Computed values

Ca₄Zn intermetallic [I4/m] was studied in r2SCAN+SOC, where its density of electronic states g(E) within roughly 0.2 eV on either side of the Fermi level equals 0.869 states/eV per atom.
GaB2N2P [I-4m2] was studied in r2SCAN meta-GGA, where its S-wave velocity of the polycrystalline material equals 6.272 km/s and its Debye characteristic temperature from elastic data equals 967.5 K.
PdAu3 [Pmm2] was studied in r2SCAN meta-GGA, where its intrinsic resistivity at 300 K equals 3.3 μΩ-cm.
V₅Pd intermetallic [Cmmm] (pressurized to 3 GPa) was studied in MEAM (force field) (remark: doubtful: it relaxed to a cell whose proportions differ from the given one's by over 8%), where its atomic volume equals 13.9 Å^3/atom.
Within MS0, CaZn intermetallic [P4/mmm] (at the lattice parameters of EuZn) is found to have a density of electronic states g(E) within roughly 0.4 eV on either side of the Fermi level of 0.646 states/eV per atom.
HgBa₂O₂Br₂ [C2/m] was studied in r2SCAN+D4, where its low-frequency dielectric constant equals 9.4.
Within SevenNet-l3i5 (machine-learned potential), AlTlCu₂Se₃S [P1] is found to have a S-wave velocity of the polycrystalline material of 1.815 km/s and a Debye characteristic temperature from elastic data of 213.0 K.
the potassium selenide KSe₈ [I-4m2] was studied in DFT-LDA, where its density of electronic states g(E) within roughly 0.4 eV on either side of the Fermi level equals 0.395 states/eV per atom and its highest phonon frequency at q = 0 for the cell used in the calculation equals 288.5 1/cm.
Within PET-OMAD-S (machine-learned potential), TaCr₂ intermetallic [Fd-3m] (under uniaxial strain of -1% in the [111] direction) is found to have a lowest ω_opt(Γ) (< 0 if imaginary) of 142.9 1/cm.
Within DFT (PBEsol), PdAu₂In intermetallic [Fm-3m] is found to have a formation energy per atom of -0.23 eV per atom.
Ta₄W₂Mo₃ intermetallic [P-3m1] was studied in PET-MAD-S 1.6 (machine-learned potential), where its atomic volume equals 16.7 Å^3/atom.
Within PET-MAD-S 1.6 (machine-learned potential), ordered LaTe₀.₅S₀.₅ [R3m] (remark: without LO-TO splitting) is found to have a maximum zone-center phonon frequency (no LO-TO splitting) of 240 1/cm.
When PtS (tetragonal, B17, P42/mmc) is measured, the band gap is 0.64 eV (polycrystal, thermal gap, p-type). Within GFN1-xTB (tight binding), the platinum sulfide PtS [P4₂/m] ((001) in-plane biaxial strain of +1.5%) is found to have a calculated energy gap of 0.29 eV.
Within AM05+U+SOC, H₄FeO₂Br₂ [C2/m] is found to have a maximum local spin moment of 3.753 μ_B and a maximum magnitude of the site-projected orbital moment of 0.099 μ_B.
Within DFT (PBEsol), NaBiHf2O6 [R3] is found to have a B_0 of 123 GPa.
Within PET-OMat-S (machine-learned potential), the lead cadmium telluride PbCd₂Te₃ [Cc] (remark: doubtful: it relaxed to a cell whose proportions differ from the given one's by over 8%) is found to have an arithmetic mean of the Voigt and Reuss shear moduli of 5.13 GPa, an E_Hill of 14.49 GPa, a Poisson's ratio (Hill) of 0.413, a longitudinal acoustic velocity (polycrystalline average) of 2.486 km/s, a S-wave velocity of the polycrystalline material of 0.955 km/s and a Debye characteristic temperature from elastic data of 94.18 K.
Within r2SCAN+rVV10, Cu2ZnSnS2Te2 [Fmm2] is found to have a calculated energy gap of 0.00 eV.
Measurements on Bi2Se2Te (alloy, R-3m) at ambient pressure find a band gap of 0.25 eV (ARPES at 10-80 K). Within rev-vdW-DF2, skippenite (Bi2Se2Te) [R-3m] (at 6 GPa) is found to have a calculated energy gap of 0.46 eV.
ScSb₂S₄Br [C2/m] was studied in DFT (PBEsol) (remark: doubtful: it relaxed to a cell whose proportions differ from the given one's by over 8%), where its effective mass of electrons equals 0.54 m₀.
Mg₃SSe₂ [Immm] was studied in HSE06+BSE, where its n_BSE(589 nm) equals 2.643.
ZrTaGa₄Al₆ intermetallic [I-42m] was studied in PET-OMat-S (machine-learned potential), where its atomic volume equals 17.7 Å^3/atom.
Within PET-MAD-S 1.6 (machine-learned potential), the rubidium cadmium mercury antimonide Rb₂CdHgSb₂ [P-6m2] is found to have a lowest ω_opt(Γ) (< 0 if imaginary) of 32.41 1/cm.
HfGeN2O [I4mm] (on the lattice of HfZrN2O) was studied in DFT (PBEsol), where its density of electronic states g(E) within roughly 0.2 eV on either side of the Fermi level equals 0.068 states/eV per atom.
Within MACE-MPA-0 (machine-learned potential), Al₄Ga₄P₃As₅ [Cm] is found to have a formation energy per atom of -0.46 eV per atom.
Within HSE06 hybrid DFT, FrCs4HBr4 [I4/m] is found to have a calculated energy gap of 3.84 eV.
MoAl intermetallic [Pmma] was studied in HSE06 hybrid DFT, where its density of electronic states g(E) within roughly 0.2 eV on either side of the Fermi level equals 0.461 states/eV per atom and its average v_F equals 5.554 10⁵ m/s.
Ru3GeSi2 [P4/mmm] was studied in DFT (PBEsol), where its lowest ω_opt(Γ) (< 0 if imaginary) equals 92.64 1/cm, its phonon contribution to the basal-plane electrical resistivity at 300 K equals 4.766 μΩ-cm, its c-axis resistivity due to electron-phonon scattering at 300 K equals 5.313 μΩ-cm, its λ_e-ph equals 0.169 and its electron MFP at 300 K equals 34.96 nm.
Within HSE06 hybrid DFT, Ir₂LaB₂N [I4/mmm] (under uniaxial strain of +0.8% in the [001] direction) is found to have an atomic volume of 12.7 Å^3/atom.
Within BLYP, the rubidium potassium gold arsenide RbKAuAs [Ama2] is found to have an effective mass of electrons of 0.37 m₀.
Experimentally, ZrSe2 (P-3m1) has a band gap of 1.18 eV. ZrSe2 [P21/m] was studied in revTPSS, where its calculated energy gap equals 0.63 eV.
In experiments on NiTe2 (Pa-3), a = 6.374 Å (pyrite, synthesized under high pressure). In experiments on NiTe2 (hexagonal, P-3m1), the density is 7.575 g/cm³ (300 K). the nickel telluride NiTe₂ [Pa-3] was studied in r2SCAN meta-GGA, where its calculated density equals 7.966 g/cc, its nearest-neighbor distance averaged over all atoms equals 2.638 Å, its a-axis length equals 6.397 Å and its average Ni-site bond length (6 nearest neighbors) equals 2.638 Å.
Within DFT (PBEsol), the rubidium cesium mercury arsenide RbCsHg₂As₂ [P-3m1] is found to have an elastic constant C44 of 11.63 GPa, a Poisson's ratio (Hill) of 0.259, a longitudinal acoustic velocity (polycrystalline average) of 2.790 km/s, a S-wave velocity of the polycrystalline material of 1.590 km/s and a Debye characteristic temperature from elastic data of 164.4 K.